First-principles data

Within r²SCAN+rVV10, triclinic CsHg₂Br₄ [P1̄] is found to have a density of 5.84 g/cm³, an energy above competing phases of 36 meV/atom and a cohesive energy of 2.12 eV/atom.

trigonal PtTe₂ [P3̄m1] was studied in optB86b-vdW, where its calculated band gap equals 0.0 eV. Experiment gives PtTe2 (layered 1T, P-3m1) a band gap of 0.5 eV (monolayer, scanning tunneling spectroscopy).